rhombohedral MgCdSn2O6 [R3] (uniaxially strained by +1% along [1-100]) was studied in DFT (PBEsol), where its volume equals 12 A^3/atom. Within r2SCAN meta-GGA, cubic Be4TeSe7 [F-43m] is found to have a volume of 24 A^3/atom. Within DFT (PBEsol), rhombohedral MgInAlO4 [R3m] (2 GPa) is found to have a volume of 11 A^3/atom. rhombohedral ZrTa [R-3m] was studied in EAM (force field), where its volume equals 21 A^3/atom. monoclinic InGa5P3As3 [Cm] ((001) biaxial strain, ε = -2.25%) was studied in r2SCAN meta-GGA, where its volume equals 22 A^3/atom. Within DFT (PBE), tetragonal WGeSi [I4mm] (uniaxially strained by -2.4% along [110]) is found to have a volume of 14 A^3/atom. orthorhombic Au3Cu4 [Imm2] ((001) biaxial strain, ε = +2%) was studied in EAM (force field) (remark: doubtful: it relaxed to a cell whose proportions differ from the given one's by over 8%), where its volume equals 14 A^3/atom. Within PET-MAD-S 1.6 (machine-learned potential), sphalerite ZnSe ((001) biaxial strain, ε = -1.5%) is found to have a volume of 22 A^3/atom. In the lab, unstrained ZnSe (F-43m) shows a volume of 22.76 Å³/atom (diffraction).